First-principles data

Cr3C2 in Cmcm, N substituting for C (6-fold site), 1 in 12 by HSE06 (remark: doubtful: the cells may differ in a second way, such as a distortion that only some of them made, so their differences needn't come from the stated change) => DOS within ~0.4 eV of E$_{F}$ 0.444 states/eV per atom
Fe$_{6}$Co$_{2}$PdNi$_{3}$ in P2/m, neutral Ni-on-Fe antisite defect (NiFe) (next to 2 Co, 4 Fe, 5 Ni and 1 Pd), 24-atom host supercell, chemical potentials taken from the elemental phases by TM (remark: doubtful: it includes the strain energy of another functional's geometry) => formation enthalpy -0.14 eV
Ca2MnWO6 in P21/c by r2SCAN+rVV10 (remark: not the ground state) => maximum atom-resolved spin moment 4.263 μ_B; vs measured: ordered moment = 4.91 μB (for Mn, 1.9 K, neutron powder diffraction)
RuPtZnAl in F$\bar{4}$3m, neutral Al-on-Ru antisite defect (AlRu), calculated in a cell of 32 atoms by HSE06 => DOS within ~0.4 eV of E$_{F}$ 0.166 states/eV per atom
AuAgSb in F$\bar{4}$3m, neutral Sb-on-Au antisite defect (SbAu), calculated in a cell of 24 atoms by mBEEF => DOS within ~0.4 eV of E$_{F}$ 0.342 states/eV per atom
TlInBr$_{3}$ in R3, Cd dopant on an In site (CdIn) (site 2 of 2), 1 of 6 replaced by PBEsol (remark: doubtful: the moment doesn't fit the electron count, so bands are partly filled on this k-mesh) => total spin moment per cell 0.556 μ_B, maximum atom-resolved spin moment 0.117 μ_B
La$_{4}$RuCu$_{3}$ in Pmm2 by SG4 => heat of formation -0.13 eV/atom
Ag$_{2}$Ga$_{3}$Sn$_{3}$ in C222 by r2SCAN+SOC => volume per atom 21.3 Å3/atom
M-fergusonite LuNbO$_{4}$, (110) surface plane, d$_{slab}$ = 9.3 Å by PBEsol => valence band maximum below the vacuum level 5.56 eV
CoPt4 in R-3m by PBEsol => a-axis length 2.723 angstrom, c-axis lattice parameter 33.40 angstrom, mass density 19.50 g/cc, average nearest-neighbor distance 2.638 angstrom, minimum atomic pair distance r$_{min}$ 2.582 angstrom
Hg$_{2}$Zn$_{2}$OF$_{6}$ in Fd$\bar{3}$m, neutral Zn vacancy (VZn), calculated in a cell of 44 atoms by PBEsol+D3 => total spin moment per cell 1.939 μ_B, maximum atom-resolved spin moment 0.344 μ_B
Ta2Si in I4/mcm, In substituting for Si, 1 in 8 by PBEsol => energy of substitution 3.30 eV
Ru$_{2}$Ni$_{2}$Cu$_{3}$ in R3m, (11$\bar{2}$0) surface plane, d$_{slab}$ = 6.4 Å by HISS => magnetic moment per atom 0.69 Bohr magnetons per atom
NbW$_{3}$S$_{2}$Se$_{6}$ in Imm2, neutral Se-on-W antisite defect (SeW) (next to 4 S and 2 Se), calculated in a cell of 24 atoms by HSE06+D3(BJ) => DOS within ~0.4 eV of E$_{F}$ 0.133 states/eV per atom
cubic perovskite KNiF$_{3}$, neutral Ni vacancy (VNi), calculated in a cell of 40 atoms by r2SCAN => average nearest-neighbor outward relaxation at the defect site 0.185 angstrom, maximum atomic displacement in the host lattice 0.185 angstrom
Y$_{3}$NiIn$_{5}$, (10$\bar{1}$0) surface slab, about 13 Å thick, orientation given in the ordered crystal's axes, with gallium in place of the outermost indium by HSE06 => theoretical energy gap 0.00 eV
SrAu$_{10}$Zn$_{2}$ in P$\bar{1}$, neutral Au vacancy (VAu) (site 3 of 6), calculated in a cell of 26 atoms by LDA => DOS within ~0.4 eV of E$_{F}$ 0.294 states/eV per atom
La$_{3}$Ag$_{2}$Al$_{7}$ in R$\bar{3}$m, Pb dopant on an Ag site (PbAg), 1 of 8 replaced by r2SCAN => a-axis length 5.727 angstrom, c-axis lattice parameter 27.15 angstrom, doped-site bond distance d$_{avg}$, averaged over the 6 nearest neighbours 2.891 angstrom, lattice volume change on a per-atom basis 1.298 %
Cu$_{2}$SnCl$_{6}$, Au dopant on a Cu site (AuCu) in a sheet, 1 of 8 replaced by r2SCAN => valence band maximum below the vacuum level 6.06 eV
Ge$_{2}$Si$_{5}$C in P3m1, In dopant on a Si site (InSi) (site 3 of 5), 1 of 20 replaced by PBEsol => a-axis length 3.712 angstrom, c-axis lattice parameter 12.48 angstrom, doped-site bond distance d$_{avg}$, averaged over the 4 nearest neighbours 2.520 angstrom, lattice volume change on a per-atom basis 1.371 %
W$_{3}$CrB$_{4}$ in Imm2 by HSE06 => theoretical energy gap 0.00 eV
Y$_{2}$ZrRh$_{3}$ in P$\bar{3}$m1 by PET-OMat-S (machine-learned potential) => heat of formation -0.80 eV/atom
Zr$_{5}$Ge$_{3}$ in Fmmm, Ga dopant on a Ge site (GaGe) (9-fold site), 1 of 12 replaced by r2SCAN+SOC (remark: doubtful: it includes the strain energy of another functional's geometry) => energy of substitution 0.66 eV
CsAlTe$_{2}$ in I4/mcm, (100) surface plane, d$_{slab}$ = 13.4 Å by PBEsol => valence band maximum below the vacuum level 5.23 eV